GFN1-xTB (tight binding) predicts that HfTi$_{2}$V$_{2}$N$_{5}$ [R$\bar{3}$m] (remark: doubtful: it relaxed to a cell whose proportions differ from the given one's by over 8%) has a mean atomic volume of 8.6 Å^3/atom.
LDA predicts that Ag$_{3}$Cu$_{3}$Sn$_{2}$ [Pmm2] (biaxially strained by -2% in the (001) plane) (remark: doubtful) has a strain energy of 6.154 meV/atom.
r2SCANh gives rhombohedral barium metatitanate [R3m] (under uniaxial strain of -0.8% in the [0001] direction) a calculated E$_{g}$ (direct) of 3.782 eV. Experiment gives unstrained BaTiO3 (P4mm) a smallest direct gap of 3.05 eV (298 K, optical absorption).
MACE-MPA-0 (machine-learned potential) gives Y$_{2}$ScAlO$_{6}$ [P4/mmm] an enthalpy of formation of -3.23 eV/atom.
MACE-MPA-0 (machine-learned potential) predicts that W2VN3 [Immm] (remark: not the ground state) has an enthalpy of formation of -0.35 eV/atom.
AM05 predicts that LiLaTa2O7 [I-4m2] has a harmonic average of the effective mass of holes over crystal directions of 1.484 mₑ.
PBE+D3(BJ) predicts that TiReSe$_{4}$ [P$\bar{6}$m2] has a unit-cell parameter a of 3.395 Å, a lattice constant c of 12.17 Å, a ρ$_{calc}$ of 7.517 g/cc and an average distance from each atom to its closest neighbor of 2.535 Å.
PBEsol predicts that a sheet of SnBiSbSe4 (remark: doubtful) has an ionization energy of 5.50 eV.
PBEsol gives a 2D form of As$_{4}$Se$_{3}$S$_{3}$ (remark: doubtful: it relaxed to a cell whose proportions differ from the given one's by over 8%) a harmonic average of the effective mass of holes over crystal directions of 0.521 mₑ.
B3LYP predicts that FeTeSe [Pmn21] (-1.5% uniaxial strain along [010]) has a calculated E$_{g}$ (direct) of 2.024 eV.
r²SCAN predicts that TlGaSTe [Pm] (remark: doubtful: it includes the strain energy of another functional's geometry) has an enthalpy of formation of -0.31 eV/atom.
GFN1-xTB (tight binding) gives In$_{2}$GaAlP$_{4}$ [P$\bar{4}$m2] an arithmetic mean of the Voigt and Reuss shear moduli of 30.37 GPa, a Young's modulus (Voigt–Reuss–Hill average) of 79.87 GPa, an elastic stiffness coefficient c$_{11}$ of 120.0 GPa, an elastic stiffness coefficient c$_{12}$ of 39.56 GPa, an elastic stiffness coefficient c$_{13}$ of 57.78 GPa and an elastic stiffness coefficient c$_{33}$ of 96.86 GPa.
GLLB-SC predicts that Ga$_{8}$P$_{7}$Sb [Cm] ([010] axis strained by +4.5%, remaining dimensions unchanged) has a harmonic average of the effective mass of holes over crystal directions of 0.244 mₑ.
PBEsol predicts that fluorite-type Al2Cu [Fm-3m] (at 20 GPa) has a density of electronic states g(E) within roughly 0.2 eV on either side of the Fermi level of 0.260 states/eV per atom and an average Fermi velocity of 11.62 10⁵ m/s.
PBEsol predicts that SiO$_{2}$ (silicon(IV) oxide) [P1] has a mean atomic volume of 17.3 Å^3/atom. In experiments on SiO2 (P1), the volume is 14.74 Å³/atom (diffraction).
PBE predicts that WTiO$_{4}$ [Cmmm] has a density of electronic states g(E) within roughly 0.2 eV on either side of the Fermi level of 0.631 states/eV per atom.
PET-OMat-S (machine-learned potential) predicts that InGa$_{2}$AlSb$_{4}$ [Pmm2] has a mean atomic volume of 31.6 Å^3/atom.
PBE predicts that Al$_{2}$TaNbO$_{8}$ [Cm] (biaxially strained by -3% in the (001) plane) has a unit-cell parameter a of 15.69 Å, a lattice parameter b of 3.505 Å, a lattice constant c of 5.251 Å, a ρ$_{calc}$ of 5.241 g/cc, an average distance from each atom to its closest neighbor of 1.832 Å and a shortest bond length from Al to its first coordination sphere of 1.780 Å.
LDA gives Hg4SSe2Te [Amm2] a ρ$_{calc}$ of 8.118 g/cc, an average distance from each atom to its closest neighbor of 2.599 Å, a unit-cell parameter a of 4.324 Å, a lattice parameter b of 8.667 Å, a lattice constant c of 12.22 Å and a ⟨d⟩ from the Hg site to its 4 NNs of 2.652 Å.
r²SCAN gives MnFeNi [P3m1] (under uniaxial strain of -0.75% in the [0001] direction) a density of electronic states g(E) within roughly 0.2 eV on either side of the Fermi level of 1.186 states/eV per atom and an average Fermi velocity of 2.932 10⁵ m/s.
PBEsol predicts that LaTl$_{2}$ [P6$_{3}$/mmc] has a density of electronic states g(E) within roughly 0.2 eV on either side of the Fermi level of 0.612 states/eV per atom.
PBEsol predicts that phoenicochroite (CrPb$_{2}$O$_{5}$) (under uniaxial strain of +0.8% in the [100] direction) (remark: without LO-TO splitting) has a highest-frequency Γ mode without LO–TO splitting of 890 cm^-1.
PBEsol predicts that AlInSb$_{2}$ [P3m1] has a calculated energy band gap of 0.00 eV.
HSE06 gives TaNbN$_{2}$ [Pc] a calculated E$_{g}$ (direct) of 1.310 eV.
vdW-DF-cx predicts that orthorhombic magnesium germanium nitride ((001) in-plane biaxial strain of +3%, no out-of-plane cell relaxation) has an electron effective mass m* of 0.22 mₑ.
LDA gives WMoO$_{6}$ [Amm2] ([010] axis strained by +3%, remaining dimensions unchanged) a strain energy of 8.461 meV/atom and a tension-positive uniaxial stress of 6.281 GPa.
PBEsol predicts that ZnV$_{2}$O$_{4}$ [I4$_{1}$/amd] has a calculated energy band gap of 0.00 eV.
rigid-ion Morse (force field) predicts that MgZnGeO$_{4}$ [Imma] has an arithmetic mean of the Voigt and Reuss shear moduli of 73.28 GPa and a Young's modulus (Voigt–Reuss–Hill average) of 192.3 GPa.
PBE gives Nd$_{3}$NiAlS$_{7}$ [P6$_{3}$] a mean atomic volume of 21.8 Å^3/atom.
PET-OMat-S (machine-learned potential) gives ZrTi$_{3}$Si$_{4}$ [Cmc2$_{1}$] a mean atomic volume of 15.7 Å^3/atom.
PET-OMat-S (machine-learned potential) gives Ga$_{5}$AlSb$_{6}$ [R3] an enthalpy of formation of -0.14 eV/atom.
rSCAN gives CaPbF$_{4}$ [P4/mmm] a calculated E$_{g}$ (direct) of 5.118 eV.